Computed values

Crystal	Space group	System	Theory	Remark	Result	measured
MgSn$_{4}$Te$_{5}$	No. 12	V$_\text{Sn}^{×}$ (site 1 of 2), pure-element reservoirs, 30-atom supercell	vdW-DF	doubtful: it includes the strain energy of another functional's geometry	defect formation enthalpy ΔH$_{f}$ 0.49 eV	-
La$_{4}$Mg$_{5}$Y(110) surface	No. 123	11.0 Å thick film	DFT-PBEsol	doubtful	density of electronic states g(E) within roughly 0.2 eV on either side of the Fermi level 1.160 states/eV per atom	-
stibnite Sb2S3	Pnma	-	M06-2X	-	computed E$_{g}$ 4.00 eV	band gap 1.7 eV (0 K)
MgPt$_{2}$Ta	-	film, in (110) orientation,, about 12 Å thick, with cadmium in place of the outermost magnesium	DFT-r2SCAN	-	density of electronic states g(E) within roughly 0.2 eV on either side of the Fermi level 0.561 states/eV per atom	-
H2CuSeO5	P-1	neutral H vacancy (site 2 of 2), 36-atom cell	DFT-PBEsol	doubtful	total magnetic moment per cell 3 μ_B	-
Ru2CuAl3	Pmma	(100) surface, 10.4 Å film	r2SCAN+SOC	-	vacuum work function 4.81 eV	-
MoSe$_{6}$VW	No. 8	-	vdW-DF2	doubtful: it includes the strain energy of another functional's geometry	formation energy per atom -0.44 eV/atom	-
TiCoNi2Si2	P21/m	(001) surface, 13.9 Å film	DFT-r2SCAN	-	computed E$_{g}$ 0.00 eV	-
MoS$_{2}$Se$_{2}$W	No. 25	-	r2SCAN+rVV10	-	computed largest energy gap near the Fermi level 0.750 eV; computed HOMO-LUMO gap 0.750 eV	MoS2Se2W (alloy, P63/mmc): optical gap 1.74 eV (nanostructure, UV-Vis absorbance)
Bi$_{2}$Pd	No. 225	V$_\text{Bi}^{×}$, 24-atom supercell, Pd-rich conditions	PET-MAD-S 1.6 (machine-learned potential)	-	defect formation enthalpy ΔH$_{f}$ 0.48 eV	-
Fe$_{3}$Ir(0001) surface	No. 166	3.4 Å thick film	DFT-r2SCAN	doubtful: it includes the strain energy of another functional's geometry	E$_{surf}$ 2.53 J/m²	-
SSe$_{3}$TaW	No. 156	Ga$_\text{W}$ (next to 6 Se), 1/6 substitution	rVV10	-	density of electronic states g(E) within roughly 0.4 eV on either side of the Fermi level 0.537 states/eV per atom	-
Al$_{6}$CuTa	No. 123	-	DFT-r2SCAN	-	length of lattice vector a 3.882 Å; c lattice constant 8.079 Å	-
L12 Co$_{3}$Ta	No. 221	Ag$_\text{Co}$, 1/24 substitution	DFT-PBEsol	-	substitution energy E$_{sub}$ 1.67 eV	-
Fe4Pt4Ni	I4/mmm	(100) surface, 4.0 Å film	DFT-HSE06	-	density of electronic states g(E) within roughly 0.2 eV on either side of the Fermi level 0.335 states/eV per atom; largest local spin magnetic moment μ$_{spin}$ 3.424 μ_B	-
N$_{5}$Ti$_{2}$VZr$_{2}$(110) surface	No. 107	8.7 Å thick film	PET-OMat-S (machine-learned potential)	-	E$_{surf}$ 0.95 J/m²	-
ReAl12	Im-3	(001) surface, 7.5 Å film	HSE12s	doubtful	density of electronic states g(E) within roughly 0.2 eV on either side of the Fermi level 0.264 states/eV per atom	-
strontium mononitride (SrN)	No. 12	(001) slab, 13.3 Å thick film	r2SCAN+D3(BJ)	-	computed E$_{g}$ 0.00 eV	-
sodium peroxide (NaO)	No. 194	(11-20) slab, 5.5 Å thick film	DFT-r2SCAN	-	electron affinity (EA) 1.18 eV	-
orthorhombic calcium titanium oxide(001) surface	No. 62	10.7 Å thick film	HSEsol	-	computed E$_{g}$ (direct) 4.182 eV	bulk CaTiO3 (orthorhombic perovskite, Pnma): smallest direct gap 3.5 eV (Gamma-Gamma, approximate)
NbTi(101) surface	No. 129	11.6 Å thick film	DFT-PBEsol	-	vacuum work function 3.89 eV	-
HgS$_{3}$Te$_{2}$Zn$_{4}$(010) surface	No. 8	4.1 Å thick film	optPBE-vdW	-	electron affinity (EA) 3.65 eV	-
HfO$_{4}$V	No. 12	Bi$_\text{V}$, 1/6 substitution	r2SCAN+D3(BJ)	-	total magnetic moment per cell 4 μ_B; largest local spin magnetic moment μ$_{spin}$ 0.793 μ_B	-
Ga$_{2}$HfZr$_{2}$(100) surface	No. 127	10.8 Å thick film	MS-PBEl	-	density of electronic states g(E) within roughly 0.2 eV on either side of the Fermi level 1.203 states/eV per atom	-
AuHf$_{2}$Ta(110) surface	No. 123	7.1 Å thick film	DFT-PBEsol	-	E$_{surf}$ 2.10 J/m²	-
InAlAsSb	Pmmn	-	GAM	-	density of electronic states g(E) within roughly 0.2 eV on either side of the Fermi level 0.411 states/eV per atom	-
PdPt$_{2}$Sn$_{6}$(10-10) surface	No. 164	11.8 Å thick film	DFT (LDA)	doubtful: it includes the strain energy of another functional's geometry	E$_{surf}$ 0.96 J/m²	-
AgBa$_{5}$(110) surface	No. 123	8.8 Å thick film	HISS	-	computed E$_{g}$ 0.00 eV	-
HfNiRhSn	No. 216	-	DFT-PBEsol	-	lowest Γ-point phonon frequency excluding acoustic modes (imaginary reported as negative) 76.55 cm⁻¹	-
Mg2Ni3As	P63/mmc	-	mBEEF	-	density of electronic states g(E) within roughly 0.4 eV on either side of the Fermi level 0.474 states/eV per atom	-
Zr3S	I-4	-	PET-OMat-S (machine-learned potential)	-	C$_{44}$ 50.81 GPa; Hill-averaged Poisson ratio 0.298; isotropic aggregate V$_{P}$ 5.338 km s⁻¹; transverse acoustic velocity v$_{T}$ in polycrystalline form 2.862 km s⁻¹; elastic-constant Debye temperature T$_{D}$ 353.7 K	-
Mo$_{4}$Ti	No. 166	Ag$_\text{Ti}$, 1/7 substitution	DFT-HSE06	-	density of electronic states g(E) within roughly 0.4 eV on either side of the Fermi level 0.511 states/eV per atom	-